DFT results

N2SiZn (R3m, rhombohedral), pressure: 6 GPa; r2SCAN+D4; calculated band-gap energy 1.33 eV
trigonal BaSi2, under biaxial strain of -2.25% in the (11-20) plane; HSE06; calculated band-gap energy 0.00 eV; vs observed: unstrained BaSi2 (Pnma): band gap 1.24 eV (diffuse reflectance)
rock-salt CdS (Fm-3m), -0.5% uniaxial strain along [111]; PBE0; calculated band-gap energy 1.49 eV; vs observed: unstrained CdS (wurtzite, P63mc): band gap 2.45 eV
SeSr6Te5 (C2/m, monoclinic); RS-DDH; calculated band-gap energy 2.88 eV
NbO4Sc (C2/m, monoclinic), under biaxial strain of +0.8% in the (001) plane; HSE06; calculated band-gap energy 4.86 eV; vs observed: NbO4Sc (P2/c): optical gap 4.8 eV (from a fit with excitons, not a Tauc plot, at room temperature, by diffuse reflectance, on a powder)
AsCaClMg (R-3m, rhombohedral); HSE06+D3; calculated band-gap energy 2.68 eV
BSeTiZr (R3m, rhombohedral); AM05; calculated band-gap energy 0.00 eV
Ga2HfZn (C2/m, monoclinic); HSE06; calculated band-gap energy 0.00 eV
Hf6CO2 (P-31m); MS1; calculated band-gap energy 0.00 eV
BiSbTe6Y2 (Pm, monoclinic); MN15-L; calculated band-gap energy 0.63 eV
Ba2BrInO3 (P4/nmm, tetragonal), (001)-plane biaxial strain: +2%, cell clamped out of plane; SOGGA11-X; calculated band-gap energy 5.08 eV
AtCl2Li3 (Imm2, orthorhombic), under biaxial strain of +1.2% in the (001) plane; r2SCAN+D3(BJ); calculated band-gap energy 3.94 eV
Be3Mg2S2Se3 (R3m, rhombohedral); HISS; calculated band-gap energy 3.56 eV
Ga4Lu2Mn3Ni (C222, orthorhombic); PBEsol+DMFT (remark: not the ground state); calculated band-gap energy 0.00 eV
Pb3GeSe4 (P4/mmm), on the lattice of Pb3SnSe4; PBEsol (remark: doubtful: the gap is so narrow that the bands may be crossed or inverted); calculated band-gap energy 0.09 eV
ordered In0.375Ga0.625P0.25As0.75 (R3m, rhombohedral), under biaxial strain of +0.8% in the (0001) plane; mBEEF; calculated band-gap energy 0.22 eV
Ca3NSb (Pm-3m); PBEsol; calculated band-gap energy 0.33 eV
ordered In0.5Ga0.5Sb0.5P0.5 (P4/nmm, tetragonal); HSE06; calculated band-gap energy 0.00 eV
B2MoNb (Pmc21, orthorhombic); HISS; calculated band-gap energy 0.00 eV
Ba3HfZr2O9 (P-3m1), +2.25% shear strain between [0001] and [11-20]; SCAN0; calculated band-gap energy 5.86 eV
HKO (P21, monoclinic); TASK; calculated band-gap energy 7.34 eV
ordered Rb2Se0.5Te0.5 (P4/mmm, tetragonal), in the K4SeTe lattice; GW (G₀W₀@r2SCAN); calculated band-gap energy 3.69 eV
2H-SnS2 (P-3m1), -0.8% biaxial strain in the (10-10) plane; HSE06+D3; calculated band-gap energy 2.42 eV; vs observed: unstrained SnS2 (P-3m1): band gap 2.14 eV (300 K, optical absorption)
SrCO3 (Imm2), on the lattice of BaCO3; rSCAN; calculated band-gap energy 4.31 eV
S3Se5Sn3Ti (P3m1, trigonal); LDA; calculated band-gap energy 0.19 eV
ordered NbAs0.25P0.75 (C2, monoclinic), under biaxial strain of +1.5% in the (001) plane; r2SCAN; calculated band-gap energy 0.00 eV
InO2Ti4Zn (P-6m2, hexagonal); WC; calculated band-gap energy 0.00 eV
As4CuZr2 (P-4m2, tetragonal), (001)-plane biaxial strain: +1.5%, cell clamped out of plane; OFR2; calculated band-gap energy 0.00 eV
ordered Cs1.5Rb0.5AuP (Pm, monoclinic), (001)-plane biaxial strain: +3%, cell clamped out of plane; PBEsol; calculated band-gap energy 0.78 eV
C2F4 (P21/c, monoclinic), pressure: 3 GPa; DSH; calculated band-gap energy 9.91 eV
ordered Sr0.5Ca0.5O (R-3m, rhombohedral), under biaxial strain of -1.5% in the (11-20) plane; mTASK; calculated band-gap energy 5.42 eV
OsTeTi (F-43m, cubic); GW (G₀W₀@r2SCAN); calculated band-gap energy 0.75 eV